Formula	Space group	Case	lab value	Method	Remark	Theoretical band gap [eV]
ordered In₀.₅Ga₀.₅Se	R3m	-	-	LDA (VWN)	doubtful: the gap is so narrow that the bands may be crossed or inverted	0.1
Pb₄SnSe₄Te	R3m	-2.25% biaxial strain in the (0001) plane	unstrained Pb4SnSe4Te (alloy, Fm-3m): band gap 0.14 eV (300 K, handbook value)	r2SCAN+rVV10	doubtful: so small a gap may close between the k-points	0.1
2H-SiC	P63mc	started as wurtzite	band gap 3.33 eV (2H)	HSE	-	3.2
Ba₂BiTaO₆	R-3	-1% uniaxial strain along [0001]	Ba2BiTaO6 (R-3): band gap 3.2 eV (film, 40 nm, optical absorption)	GGA-PBE	-	2.5
TaNbO₅	Pm	+2% uniaxial strain along [100], other dimensions held	-	rev-vdW-DF2	-	1.9
SnGe₂Te₂Se	P1	-	-	LDA	-	0.3
LiBr	Fm-3m	on the lattice of LiCl	unstrained LiBr (NaCl structure, Fm-3m): band gap 7.6 eV	PBEsol0	-	8.0
ordered Mg₀.₅Hg₀.₅Br₂	P-4m2	on the lattice of MgHgCl4	-	HSE06@PBE	-	2.9
LuYAl₂O₆	P4/mmm	-	-	r²SCAN	-	3.5
Sr₂CuO₃	Immm	-0.75% uniaxial strain along [010]	unstrained Sr2CuO3 (single-chain cuprate, Immm): band gap 1.5 eV	PBEsol+U	-	0.0
CoAg₂Al₃	P3m1	spins alternating (0001) planes	-	GGA-PBEsol	-	0.0
HfZr₂GeO₈	I-4	+1% biaxial strain in the (001) plane, other dimensions held	-	GGA-PBEsol	-	4.1
K₅SnAs₃	P2₁/c	+1% biaxial strain in the (001) plane	-	HSE06@PBE	-	1.2
Sn₂Si₃C₄Ge	R3m	at 1.5 GPa	-	revTPSS	-	0.0
Sc₅GaN₆	P4/mmm	-	-	HSE	-	1.1
ordered Ta₀.₅Nb₀.₅W	P2/m	+1% biaxial strain in the (001) plane	-	GGA-PBEsol	-	0.0
SrLi₄CTe	R3m	at 3 GPa	-	revPBE	doubtful: so small a gap may close between the k-points	0.0
MoSeTe	P-6m2	-	-	PBE+D3(BJ)	-	0.6
w-AlN	-	-	band gap 6.28 eV (wurtzite, 300 K)	AM05	-	4.2
TiTaCo₈Cu₂	R3m	-1% uniaxial strain along [0001]	-	vdW-DF-C09	-	0.0
ordered Hf₀.₅Zr₀.₅O₂	Pc	-2% biaxial strain in the (100) plane	-	HSE06@PBE	-	5.9
Al₈BC₅	R-3m	-1.6% uniaxial strain along [0001]	-	vdW-DF-C09	-	0.0
HgF₂	Fm-3m	at 2.5 GPa	-	GGA-PBE	-	0.9
ordered Ge₀.₁₂₅Si₀.₈₇₅	Pm	-	-	rSCAN	-	0.5
Ga2AlAsSb2	P3m1	-	-	GGA-PBEsol	-	0.0
NaY3S3TeSe	P-6	-	-	HSE06@PBE	-	2.2
AlTaO₄	P-4m2	-	-	HSEsol	-	4.5
wurtzite BeO	-	+2.4% biaxial strain in the (10-10) plane, other dimensions held	unstrained BeO (P63mc): band gap 10.6 eV	GW (G0W0@LDA)	-	10.0
ordered In₀.₅Al₀.₅N	P3m1	on the lattice of InGaN2	In0.5Al0.5N (alloy, wurtzite, P63mc): optical gap 2.56 eV (film, sputtered on sapphire, degenerate n-type 10^20-10^21 cm-3, Burstein-Moss shifted)	GW (G0W0@PBE)	-	1.7
AgHF₂	R-3m	-	-	GW (G0W0@PBE)	-	4.6
ZnTlGaO₄	R3m	-	-	PBE0	-	2.4
ZnSiN₂	R3m	-	-	GW (G0W0@PBE)	-	2.0